Calculated properties

Q: What does r2SCAN+D3(BJ)-ATM give for a neutral vacant Se site (Va_Se) (site 3 of 9) in Hf₅SSe₉ (P3m1, #156) (45 atoms per supercell)?
A: The computed largest Eg near the Fermi energy is 0.489 eV and the computed energy gap between occupied and unoccupied states is 0.000 eV.

Task: estimate the HSE06 result for pyrite-type palladium pernitride (remark: doubtful: the k-points may have missed a band edge, or a crossing of bands).
Answer: computed largest Eg near the Fermi energy 0.264 eV and computed energy gap between occupied and unoccupied states 0.264 eV

Q: What does HSE06 give for a substitutional Zn impurity at the C site (Zn_C) (2-fold site) in α-magnesium sesquicarbide (1-in-24 replacement)?
A: The computed largest Eg near the Fermi energy is 1.406 eV, the computed energy gap between occupied and unoccupied states is 0.403 eV, the net magnetic moment of the simulation cell (spin only) is 2 μ_B and the largest single-site spin moment (m_max) is 0.203 μ_B.

Q: What does HSE06 give for BaCe2ZnS5 (I4/mcm) (remark: doubtful)?
A: The computed largest Eg near the Fermi energy is 1.615 eV.

Task: estimate the HSE06 result for a substitutional Te impurity at the S site (Te_S) in LiCNS (Pnma, #62) (1-in-16 replacement).
Answer: computed largest Eg near the Fermi energy 4.253 eV and computed energy gap between occupied and unoccupied states 4.253 eV

Q: What does DD-RSH-CAM give for a substitutional vanadium impurity at the Y site in fergusonite yttrium niobate (C2/c, #15) (1-in-8 replacement)?
A: The computed largest Eg near the Fermi energy is 6.108 eV, the computed energy gap between occupied and unoccupied states is 6.108 eV, the net magnetic moment of the simulation cell (spin only) is 2 μ_B and the largest single-site spin moment (m_max) is 1.740 μ_B.
Experiment gives undoped YNbO4 (C2/c) an optical gap of 4.1 eV (absorbance spectrum).

Q: What does HSE06 give for a 2D sheet of Hf₂Pt₃S₇Se₃?
A: The computed largest Eg near the Fermi energy is 1.541 eV and the computed energy gap between occupied and unoccupied states is 1.541 eV.

Q: What does r2SCAN+D3(BJ) give for a neutral vacant Cd site (Va_Cd) in hexagonal cesium cadmium bromide (30 atoms per supercell)?
A: The computed largest Eg near the Fermi energy is 3.600 eV and the computed energy gap between occupied and unoccupied states is 0.000 eV.
Measurements on undoped CsCdBr3 (P63/mmc) find an optical gap of 4.1 eV (experimental value quoted from earlier work).

Q: What does HISS give for Rb₂Zn₂OS₂ (C2/m, #12)?
A: The computed largest Eg near the Fermi energy is 4.149 eV and the computed energy gap between occupied and unoccupied states is 4.149 eV.

Q: What does HSE06 give for Rb₃NaRu₂O₈ (P3̄m1, #164) (remark: doubtful)?
A: The computed largest Eg near the Fermi energy is 2.442 eV.

Q: What does SCAN+rVV10 give for a neutral Ga antisite on the In site (Ga_In) (site 3 of 5) in In₅Ga₃N₈ (Pm, #6) (32 atoms per supercell)?
A: The computed largest Eg near the Fermi energy is 0.496 eV and the computed energy gap between occupied and unoccupied states is 0.496 eV.

Q: What does DSH give for a neutral vacant As site (Va_As) in BaMnAs₂O₈ (C2/m, #12) (36 atoms per supercell) (remark: not the ground state; doubtful)?
A: The computed largest Eg near the Fermi energy is 1.908 eV, the computed energy gap between occupied and unoccupied states is 1.880 eV, the net magnetic moment of the simulation cell (spin only) is 8 μ_B and the largest single-site spin moment (m_max) is 3.334 μ_B.

Q: What does evGW@r2SCAN give for a substitutional Hf impurity at the vanadium site (Hf_V) in B-vanadium pentoxide (C2/c, #15) (x_Hf = 25%) (remark: doubtful)?
A: The computed largest Eg near the Fermi energy is 2.204 eV.
When undoped V2O5 (orthorhombic alpha-V2O5, Pmmn) is measured, the optical gap is 2.47 eV (powder, UV-Vis absorption).

Task: estimate the M05-2X result for Hg substituting for Zn (site 3 of 4) in Zn8S7Se (P-4m2) (12.5% Hg).
Answer: computed largest Eg near the Fermi energy 4.662 eV and computed energy gap between occupied and unoccupied states 4.662 eV

Task: estimate the HSE06 result for In₃Ga₂AlAs₆ (Pm, #6).
Answer: computed largest Eg near the Fermi energy 0.651 eV and computed energy gap between occupied and unoccupied states 0.651 eV

Q: What does HSE06 give for a substitutional P impurity at the Cu site (P_Cu) in delafossite copper aluminum oxide (R3̄m, #166) (1-in-13 replacement)?
A: The computed largest Eg near the Fermi energy is 1.516 eV, the computed energy gap between occupied and unoccupied states is 1.340 eV, the net magnetic moment of the simulation cell (spin only) is 2 μ_B and the largest single-site spin moment (m_max) is 0.393 μ_B.

Task: estimate the rVV10 result for Ti substituting for Si in CuSiO3 (Pmma) (12.5% Ti) (remark: not the ground state; doubtful).
Answer: computed largest Eg near the Fermi energy 1.291 eV
In experiments on undoped CuSiO3 (dehydrated dioptase, R-3), the band gap is 3.52 eV (powder, 300 K, UV-VIS reflectance).

Task: estimate the HSE06 result for a substitutional Be impurity at the Zn site (Be_Zn) in LiNbO3-type zinc metatitanate (1-in-8 replacement).
Answer: computed largest Eg near the Fermi energy 4.581 eV and computed energy gap between occupied and unoccupied states 4.581 eV
In experiments on undoped ZnTiO3 (R-3), the band gap is 3.1 eV.

Task: estimate the N12-SX result for RbKCuAs (P21/m).
Answer: computed largest Eg near the Fermi energy 1.782 eV and computed energy gap between occupied and unoccupied states 1.782 eV

Task: estimate the HSE06 result for a substitutional Fe impurity at the Zn site (Fe_Zn) in wurtzite zinc telluride (P6₃mc, #186) (1-in-18 replacement) (remark: doubtful).
Answer: computed largest Eg near the Fermi energy 1.378 eV
As measured, ZnTe (P63mc) has a band gap of 2.3 eV (nanostructure, micro-photoluminescence of single nanowires at room temperature).

Task: estimate the HSE06 result for a neutral vacant O site (Va_O) (4-fold site) in CsFeMo₂O₈ (P3̄, #147) (36 atoms per supercell) (remark: not the ground state; doubtful).
Answer: computed largest Eg near the Fermi energy 2.484 eV, computed energy gap between occupied and unoccupied states 0.000 eV, net magnetic moment of the simulation cell (spin only) 13 μ_B and largest single-site spin moment (m_max) 4.146 μ_B

Task: estimate the HSE06 result for Ni substituting for Al in rhombohedral LaAlO3 (R-3c) (25% Ni).
Answer: computed largest Eg near the Fermi energy 3.136 eV, computed energy gap between occupied and unoccupied states 0.000 eV, net magnetic moment of the simulation cell (spin only) 1 μ_B and largest single-site spin moment (m_max) 1.202 μ_B
As measured, undoped LaAlO3 (R-3c) has a band gap of 5.6 eV (single crystal, optical measurement).

Q: What does HISS give for a substitutional Se impurity at the S site (Se_S) (site 2 of 3) in a sheet of W₂S₃Te (x_Se = 4.17%)?
A: The computed largest Eg near the Fermi energy is 2.215 eV and the computed energy gap between occupied and unoccupied states is 2.215 eV.

Task: estimate the HSE06 result for a neutral Cu interstitial (Cuᵢ) in SrCa₂CuF₈ (P1̄, #2) (36 atoms per supercell).
Answer: computed largest Eg near the Fermi energy 2.615 eV, computed energy gap between occupied and unoccupied states 0.441 eV, net magnetic moment of the simulation cell (spin only) 2 μ_B and largest single-site spin moment (m_max) 0.654 μ_B